Computed values

Experiment gives ZnSnP2 (I-42d) an ionisation energy of 5.2 eV. At the DFT (PBE) level, chalcopyrite ZnSnP2(110) (8.0 Å thick) shows an ionization potential of 5.13 eV.
At the DFT-LDA level, Sc2AlN3(001) (I4/mmm, No. 139) (6.5 Å thick) shows an ionization potential of 3.37 eV.
At the DFT (PBE) level, Ge2Sb2Se5(010) (Cm, No. 8) (8.4 Å thick) shows an ionization potential of 4.38 eV.
At the r2SCAN meta-GGA level, a 2D slab of CdH2O2 shows an ionization potential of 4.67 eV.
At the PBE+D3(BJ) level, a 2D slab of Sn3S2Se4 (Cm, No. 8) (1 monolayer) (remark: doubtful) shows an ionization potential of 6.13 eV.
As measured, SnS2 (P-3m1) has an ionisation energy of 6.44 eV (single crystal, 300 K, slight surface contamination, possible band bending, XPS). At the PBE+D3(BJ) level, a sheet of 4H-SnS2 (P63mc) (1 layer) shows an ionization potential of 6.75 eV.
At the DFT (PBEsol) level, the (11-20) surface of CdHg2Se3 (P3m1) (6.5 Å film) shows an ionization potential of 5.38 eV.
At the PBE+D3(BJ) level, a sheet of In3GaSe4 (Pm) (1 layer) (remark: doubtful) shows an ionization potential of 5.91 eV.
According to DFT-LDA, t-HfO2(100) (5.3 Å thick) has an ionization potential of 4.83 eV.
According to DFT (PBE), the (11-20) surface of AlBNP (P3m1) (4.8 Å film) has an ionization potential of 5.41 eV.
At the DFT (PBEsol) level, the (11-20) surface of GaBN2 (P3m1) (5.7 Å film) shows an ionization potential of 5.23 eV.
At the DFT-LDA level, a (110) film of InP (about 8 Å thick) shows an ionization potential of 5.41 eV.